Al3Hf3C5 in No. 160, spin-orbit: if heavy by the Boltzmann equation for a metal (on r2SCAN's electron-phonon coupling, with PBEsol's spin-orbit correction) => ρ_ph(300 K) from r2SCAN with any SOC correction 21.94 uOhm cm, electron-phonon resistivity at 300 K along the direction of highest conductivity 15.05 uOhm cm, ρ_max/ρ_min over crystal directions 17.27, electron MFP at 300 K (r²SCAN, incl. SOC correction if any) 15.4 nm, r2SCAN Drude scattering time τ of electrons at 300 K, including any SOC correction 18.0 fs, r2SCAN resistivity of a square wire of width 8 nm at 300 K, including any spin-orbit correction 34.1 uOhm cm
sulvanite-type TaCu3Te4, temperature: 300, bands: hse06, carriers: holes, doping: 19 by perturbation theory (r2SCAN) => ε_inf specified in the AMSET settings 8.8
Pt4Li3Ge in No. 229 by r2SCAN, harmonic => lowest Γ-point optical phonon frequency (r2SCAN, negative if imaginary) 75 cm^-1, max. phonon frequency at q = 0 (r2SCAN, without NAC) 449 cm^-1, lowest r2SCAN phonon frequency at zone-boundary points q = G/2 (negative if imaginary) 56 cm^-1, largest imaginary phonon frequency (r2SCAN, given as negative, 0 if none) 0 cm^-1, highest r2SCAN phonon frequency 482 cm^-1, first moment of the normalized r2SCAN phonon density of states 238 cm^-1
SnZrO3 in No. 148, (0001)-oriented surface by DFT (r2SCAN) => ionisation energy 5.39 eV
V3Co2PN in Fd-3m by DFT-PBEsol => ΔH_f -0.90 eV/atom
Ca6CSb2O in No. 225, (100)-oriented surface by DFT (r2SCAN) (remark: may be polar) => γ_surf 0.95 J/m2
LiK2AsO3 in No. 12, temperature: 300 by Boltzmann equation in PET-MAD, on a structure that the potential relaxed and DFT didn't => coherence fraction κ_C/κ_L at 300 K (MLIP, BTE) 26.00 %, proportion of heat-carrying phonon scattering due to 4-phonon interactions at 300 K (Peierls-Boltzmann equation, machine-learning force field) 21.0 %, phonon MFP at 50% of cumulative κ_L at 300 K from the Boltzmann transport equation with an MLIP 8.1 nm, a-axis lattice thermal conductivity at 300 K (BTE, machine-learned potential) 1.63 W m-1 K-1, κ_ph,b (300 K, MLIP + BTE) 1.30 W m-1 K-1, lattice thermal conductivity along [001] at 300 K obtained by solving the BTE with MLIP force constants 1.02 W m-1 K-1
TiMnLa2O6 in No. 14 by Boltzmann equation in r2SCAN+U (remark: without scattering by spins) => ratio of maximum to minimum directional lattice thermal conductivity at 300 K from the Boltzmann transport equation with r2SCAN+U 1.37, lattice thermal conductivity along the least conductive direction at 300 K (BTE, r2SCAN+U) 2.82 W m-1 K-1, r2SCAN+U BTE lattice thermal conductivity κ_lat at 300 K, averaged over x, y and z 3.44 W m-1 K-1
SnHf2GeO8 in No. 121 by DFT (r2SCAN) => K_0 222 GPa
Bi9Sb4As3 in No. 166, (02-21)-oriented surface by r2SCAN+rVV10 => γ_surf 0.36 J/m2
NbCaN2 in No. 166 by DFT (r2SCAN) => bandwidth of hyperbolic dispersion 0.23 eV, CIELAB chroma 13, perceptual lightness L* 60, a* -9, b* color value (+ yellow, − blue) -9, minimum plasma energy over polarizations 3.65 eV
Ga9As8N in No. 1 by r2SCAN+rVV10 => atomic volume 20.9 Å^3/atom
In4Sc6S13 in No. 12 by DFT (r2SCAN) => atomic volume 23.8 Å^3/atom
Sn6GeO8 in No. 216 by DFT (r2SCAN) => calculated smallest direct gap 2.11 eV
Zr3Sc in No. 221 by r2SCAN with the coupling to phonons => electronic specific heat coefficient γ calculated with r2SCAN 33.60 mJ/(mol K²)
Sc2Cu2In in P4/mbm, (001) surface by DFT (r2SCAN) => γ_surf 1.54 J/m2
Mg5Te4Se in No. 156 by HSE06, with r2SCAN's spin-orbit correction => calculated band gap energy E_g of the photodiode material 2.45 eV
1T-GeTe2 in P-3m1 by r2SCAN+D4 => magnetic moment per atom 0.00 μB per atom
Zn3GeP2Se2 in No. 6 by r2SCAN+rVV10 => phonon MFP at 50% of cumulative κ_L at 300 K from the Boltzmann transport equation with r2SCAN 148.5 nm, 4ph scattering rate Γ_4ph normalised by the total rate for heat-carrying modes at 300 K (BTE with r2SCAN force constants) 10.6 %
Co2KTe2 in No. 65, (131)-oriented surface by DFT (r2SCAN) => γ_surf 0.22 J/m2
TeO2 in Fm-3m by hybrid DFT (HSE06) => calculated smallest direct gap 3.66 eV, crystallographic density D_x 7.14 g cm⁻³, energy above the lowest-energy combination of other phases 507 meV per atom; vs lab value: TeO2 (alpha-TeO2 (paratellurite), P41212): smallest direct gap 3.79 eV (powder, diffuse reflectance spectroscopy); TeO2 (paratellurite, P41212): density 5.9 g/cm³ (single crystal, 293 K)
Sc5PS4 in No. 87 by DFT-PBEsol => square-wire resistivity ρ (w = 8 nm, T = 300 K) 27.3 uOhm cm
Ta10Sb5As2Te in No. 6 by rev-vdW-DF2 => magnetic moment per atom 0.00 μB per atom
ferruccite (NaBF4) in Cmcm by rev-vdW-DF2 => magnetic moment per atom 0.00 μB per atom